Simulation summary

formula & symmetry & system & method & result & experiment \\
\hline
Zn3Al & R-3m & on the lattice of Au3Al & HSE12s & calculated band-gap energy 0.00 eV & - \\
K2InLiTeSe & I212121 & on the lattice of K2NaLiTeSe & PET-MAD-S 1.6 (machine-learned potential) & wavenumber of the lowest-lying optical phonon at the Brillouin zone centre (negative if imaginary) -107.2 cm^-1 & - \\
tetragonal ordered Mg0.5Zn0.5SnSe2 & No. 111 & - & EV93 & hole effective mass mh* harmonically averaged over directions 0.514 mₑ & - \\
hexagonal WSSe & No. 187 & - & r2SCAN+rVV10 & calculated band-gap energy 0.98 eV & WSSe (P3m1): optical gap = 1.9 eV (film, 1 layer, 0 K, photoluminescence) \\
rhombohedral NiB4 & No. 166 & +2% biaxial strain in the (0001) plane & PBEsol+DMFT & largest long-lived d-shell local moment in the paramagnetic state 0.000 Bohr magnetons; max. d-shell μ_inst 1.053 Bohr magnetons; quasiparticle mass enhancement 1.060 & - \\
tetragonal K2CaMgAs2 & No. 115 & - & N12 & average electron effective mass 0.16 mₑ & - \\
LiKO & R3m & - & GGA-PBEsol & average electron effective mass 0.43 mₑ & - \\
monoclinic ordered PtSi0.25Ge0.75 & No. 6 & - & GGA-PBEsol & polycrystalline longitudinal elastic wave velocity vl 4.382 km s⁻¹; transverse wave speed cT in a polycrystalline solid 2.184 km s⁻¹; ΘD (elastic) 290.4 K & - \\
orthorhombic ordered Sr0.5Ca0.5Y2Ag2Au & No. 44 & - & r2SCAN+SOC & D(E) averaged from about 0.4 eV below to about 0.4 eV above EF 0.621 states/eV per atom; ΔH_mix relative to CaY2Ag2Au (I4mm) and SrY2Ag2Au (I4mm) 3.958 meV per atom & - \\
TaRhAuMn & I-4m2 & on the lattice of TaRhNiMn & r²SCAN & net spin moment 0.00 μ_B/atom & - \\
cubic MgHfF6 & No. 225 & - & GGA-PBEsol & B0 79 GPa & - \\
orthorhombic CoPdNi4 & No. 65 & +0.75% biaxial strain in the (001) plane & r2SCAN+rVV10 & calculated band-gap energy 0.00 eV & - \\